First-principles data

compound  symmetry  system  functional  remark  result  observed
magnesium mercury zinc sulfide (MgHgZn₂S₄)  P3m1, No. 156  substitutional Sb on the S site (next to 3 Hg and 1 Zn), 1 in 16  HSE06  doubtful  calculated max. energy gap near E_F 0.831 eV; total spin moment per cell 0.000 Bohr magnetons; maximum spin magnetic moment on a single atom 0.000 Bohr magnetons  -
mercury telluride (HgTe)  F-43m, No. 216  (110) face, 6.9 Å film  MS2  -  electron affinity χ 4.16 eV  HgTe (F-43m): electron affinity 5.5 eV
sodium zinc antimonide (NaZnSb)  P4/nmm, No. 129  (100) face, 8.9 Å film  PBE  -  electron affinity χ 3.30 eV  -
Na₈TiSiO₈  P1, No. 1  -  PBEsol  -  alloy formation enthalpy from the P-1 parent compounds Na₄SiO₄ and Na₄TiO₄ 3.514 meV/atom  -
MoSeTe  Pmma  -  PET-OMAD-S+D3(BJ) (machine-learned potential)  -  G_Hill 42.25 GPa; Hill-averaged Young's modulus 105.1 GPa; Poisson's ratio ν_H in the Hill approximation 0.244  -
Sc-Cd-Pb compound Sc₄CdPb  P-6m2, No. 187  -  PBEsol  -  V/N 22.4 Å³ per atom  -
3R-MoSe₂  -  2D form, 4 layers  r2SCAN+rVV10  -  calculated bandgap energy 0.92 eV  MoSe2 (3-layer polytype, R3m): optical gap 1.4 eV (nanostructure, 2 layers, 4 K, photoluminescence)
BeZnSTe  Cm, No. 8  -  PBEsol  -  wavenumber of the lowest-lying optical phonon at the Brillouin zone centre (negative if imaginary) 51.02 cm^-1  -
BiSbTe₃  P2₁/m, No. 11  2D form, 2 layers  PBE+D3(BJ)  -  electron affinity χ 4.32 eV  -
titanium oxide (TiO)  -  (10-11) slab, about 7 Å thick, with Se for the outermost O  AM05  -  WF 4.38 eV  -
Au  Fm-3m, No. 225  -  LDA (VWN)  -  DOS within ~0.4 eV of E_F 0.280 states/eV per atom  -
2H-TaS₂  -  2D form, 2 layers  optB86b-vdW  -  WF 6.11 eV  TaS2 (P63/mmc): work function 5.6 eV
IrNiGeSi  Pmc2₁, No. 26  (010) face, 17.8 Å film  PBEsol  -  ⟨d_NN⟩ 2.344 Å; slab thickness between the outermost nuclei 16.62 Å; minimum atomic pair distance r_min 2.282 Å  -
C  Fd-3m, No. 227  -  PBEsol  -  V/N 5.6 Å³ per atom  volume 5.67 Å³/atom (293 K, diffraction)
LiBO₂  P2₁/c, No. 14  -  PBEsol  -  a-axis lattice constant 5.847 Å; b-axis lattice constant 4.368 Å; length of lattice vector c 6.405 Å; D_calc 2.232 g/cc; ⟨d_NN⟩ 1.499 Å; β angle of the conventional unit cell 115.2 °  a = 5.853, b = 4.346 Å (monoclinic, infinite BO2 chains, single crystal, P2_1/c setting, single-crystal XRD, on the paper's own axes), density 2.18 g/cm³
Mg₅Se₂Te₃  C2/m, No. 12  (100) face, 9.2 Å film  PBEsol+D3  -  E_vac − E_VBM 5.23 eV  -
magnesium zinc sulfide (MgZn₂S₃)  R3m, No. 160  (11-20) face, 7.7 Å film  PBEsol  -  E_vac − E_VBM 6.22 eV  -
cristobalite-type GeO₂  P4₁2₁2, No. 92  substitutional Ga on the Ge site, 25% Ga  HSE06  -  calculated max. energy gap near E_F 4.202 eV; calculated energy gap between occupied and unoccupied states 0.000 eV; total spin moment per cell 1 Bohr magnetons; maximum spin magnetic moment on a single atom 0.243 Bohr magnetons  undoped GeO2 (rutile, P42/mnm): optical gap 5.35 eV (direct-allowed transition)
ZrTiGe₂Si₂  C2, No. 5  (100) face, 4.4 Å film  LDA  -  WF 4.29 eV  -
zinc-blende SiSn  -  neutral Li interstitial, 32-atom cell, Sn-rich  PBEsol  -  defect formation enthalpy ΔH_f 0.04 eV  -
TaHfC2  P-6m2  neutral C vacancy (next to 3 Hf and 2 Ta), 32-atom cell, from the pure elements  PET-MAD-S 1.6 (machine-learned potential)  -  defect formation enthalpy ΔH_f 2.26 eV  -
TaSiC2  R3m  (11-20) surface, 9.6 Å film  r2SCAN  doubtful: it includes the strain energy of another functional's geometry  surface energy γ 1.94 J m-2  -
tungsten molybdenum selenide (WMoSe₄)  C2/m, No. 12  2D form, 2 layers  PBE+D3(BJ)  doubtful  CBM effective mass 1.09 m_e  -
BiSb₃Se₃Te₃  Cm, No. 8  -  PBE+D3(BJ)  -  V/N 29.3 Å³ per atom  -
tungsten vanadium molybdenum silicide (W₂VMoSi₈)  P-1, No. 2  -  PET-OMAD-S (machine-learned potential)  -  V/N 13.1 Å³ per atom  -
Sc3InN4  Pm-3m  neutral In vacancy, 32-atom cell, from the pure elements  PBE  doubtful: it includes the strain energy of another functional's geometry  defect formation enthalpy ΔH_f 3.42 eV  -
SnPb₃Se₂Te₂  C2/m, No. 12  (100) face, 14.4 Å film  PBEsol  -  ⟨d_NN⟩ 2.966 Å; slab thickness between the outermost nuclei 13.38 Å; minimum atomic pair distance r_min 2.852 Å  -
Mn2TeSe  R-3m  neutral Se vacancy, 28-atom cell, from the pure elements  PBE  doubtful: it includes the strain energy of another functional's geometry  defect formation enthalpy ΔH_f 2.91 eV  -
PbSn4SeTe4  I4mm  (110) surface, 6.4 Å film  PBE  -  electron affinity χ 3.55 eV  -
Al₆P₅N  P31m, No. 157  substitutional O on the P site (site 1 of 2), 1 in 15  r2SCAN  -  substitution energy E_sub -1.96 eV  -
Al3GaN4  Pm-3m  O substituting for N (next to 6 Al), 1 in 16  r2SCAN+D3(BJ)  doubtful  total spin moment per cell 0.327 Bohr magnetons; maximum spin magnetic moment on a single atom 0.045 Bohr magnetons  -
Pb₃SSe₂  Immm, No. 71  neutral Se-site vacancy, 30-atom cell, from the pure elements  optB88-vdW  -  defect formation enthalpy ΔH_f 2.32 eV  -